[DFT (r2SCAN)] InAl2As2Sb (space group P3m1, No. 156): volume = 26.8 Å³/atom
[MS0] La2NiZn (space group Amm2, No. 38), -1.5% biaxial strain in the (001) plane: volume = 24.7 Å³/atom
[rev-vdW-DF2] Cu3Ge (space group Pm-3m, No. 221): volume = 13.0 Å³/atom
[r²SCAN50] Pb4SeTe3 (space group Cmmm, No. 65): volume = 32.5 Å³/atom
[hybrid DFT (HSE06)] GaAlB2P4 (space group Pm, No. 6), -0.8% biaxial strain in the (100) plane: volume = 15.7 Å³/atom
[DFT (LDA)] AlN (space group F-43m, No. 216): volume = 10.2 Å³/atom; vs observed: AlN (P63mc): volume 10.43 Å³/atom (diffraction)
[hybrid DFT (HSE06)] RbKSeS (space group P3m1, No. 156): volume = 35.5 Å³/atom
[DFT-PBEsol] MgAg2HfTe4 (space group I-42m, No. 121): volume = 32.3 Å³/atom
[DFT-PBEsol] Sr2Cd3O5 (space group Cmmm, No. 65): volume = 15.7 Å³/atom
[DFT-PBEsol] SrAg4Sb2 (space group R-3m, No. 166), +1% uniaxial strain along [11-20]: volume = 22.5 Å³/atom; vs observed: unstrained SrAg4Sb2 (R-3m): volume 23.19 Å³/atom (295 K, diffraction)
[SevenNet-0 (machine-learned potential)] La6As3PSe2 (space group C2): volume = 28.9 Å³/atom
[DFT (r2SCAN)] Pt8Pd (space group I4/mmm, No. 139): volume = 15.2 Å³/atom
[DFT (r2SCAN)] ScNbSe4 (space group P2/c, No. 13): volume = 24.3 Å³/atom
[DFT-PBEsol] CuAu-ordered CuAlSe2: volume = 21.3 Å³/atom; vs observed: CuAlSe2 (I-42d): volume 21.54 Å³/atom (diffraction)
[DFT (r2SCAN)] Ag2TlBiI4Br2 (space group P1, No. 1): volume = 38.7 Å³/atom
[DFT (LDA)] MgHg4S3Te2 (space group R3m): volume = 28.0 Å³/atom
[SG4] PtAu (space group P4/nmm, No. 129): volume = 15.9 Å³/atom
[DFT (r2SCAN)] Pt2CoAl3 (space group P4/mmm): volume = 13.3 Å³/atom
[AM05] Cd8S7Se (space group P3m1, No. 156): volume = 25.8 Å³/atom
[DFT-PBEsol] Zn4AlGa3P4O4 (space group P1, No. 1): volume = 15.5 Å³/atom
[AM05] TiCuAl2 (space group P4mm, No. 99): volume = 14.5 Å³/atom
[DFT-PBEsol] BaSiN2 (space group I-42d, No. 122): volume = 14.2 Å³/atom; vs observed: BaSiN2 (Cmce): volume 15.09 Å³/atom (150 K, diffraction)
[vdW-DF3-opt1] 1T-TiSe2, -2.4% uniaxial strain along [1-100]: volume = 20.7 Å³/atom; vs observed: unstrained TiSe2 (P-3m1): volume 21.80 Å³/atom (diffraction)
[DFT-PBEsol] HgMg3S3Se (space group R3m, No. 160): volume = 24.1 Å³/atom
[DFT (r2SCAN)] Pb4SnS4Se (space group R-3m, No. 166), -2% biaxial strain in the (0001) plane: volume = 26.2 Å³/atom
[DFT-PBEsol] Th2P2Se (space group P-3m1, No. 164): volume = 25.0 Å³/atom
[DFT-PBEsol] RhCuAg3 (space group Cm): volume = 15.0 Å³/atom
[DFT (r2SCAN)] Ga2AsBi (space group I-42d, No. 122): volume = 27.0 Å³/atom
[PET-OMat-S (machine-learned potential)] HgZnSn2Sb4 (space group I-4, No. 82), at 4.5 GPa: volume = 31.5 Å³/atom
[r²SCAN+D3(BJ)] rutile SnO2 (space group P42/mnm): volume = 12.0 Å³/atom; vs observed: volume 11.91 Å³/atom (diffraction)
[HSEsol] LuGeBi (space group Cmcm): volume = 23.8 Å³/atom
[r²SCAN+SOC] TaPt (space group Cmcm, No. 63), +3% biaxial strain in the (010) plane: volume = 17.2 Å³/atom